DFT results

DFT (PBEsol) gives Pt2Ru2GeSi3 (Pm) (+3% biaxial strain in the (001) plane, other dimensions held) a calculated E_gap of 0.00 eV.
When unstrained La2O3 (P-3m1) is measured, the band gap is 6.0 eV. DFT-LDA predicts that hexagonal La2O3 (P-3m1) (+3% biaxial strain in the (0001) plane, other dimensions held) has a calculated E_gap of 3.52 eV.
HSE06@PBE predicts that Ga2LuAlO6 (R3) has a calculated E_gap of 5.45 eV.
r2SCAN meta-GGA predicts that TaSn (P-6m2) has a calculated E_gap of 0.00 eV.
When (In0.25Ga0.75)2O3 (alloy) is measured, the band gap is 4.55 eV (PLD film). PBE+D3(BJ) gives InGa3O6 (R3) (+2.4% uniaxial strain along [0001], other dimensions held) a calculated E_gap of 1.60 eV.
DFT (PBEsol) gives Hf5NbN6 (C2/m) (+2% uniaxial strain along [100]) a calculated E_gap of 0.00 eV.
In the lab, unstrained CdTe (zincblende, F-43m) shows a band gap of 1.56 eV (300 K). HSE06 hybrid DFT predicts that B1 CdTe (on the lattice of HgTe) has a calculated E_gap of 0.00 eV.
Experimentally, unstrained BaZrO3 (perovskite, Pm-3m) has a band gap of 5.0 eV (powder, optical spectroscopy). DFT (PBEsol) predicts that cubic perovskite BaZrO3 (+1% biaxial strain in the (111) plane) has a calculated E_gap of 2.92 eV.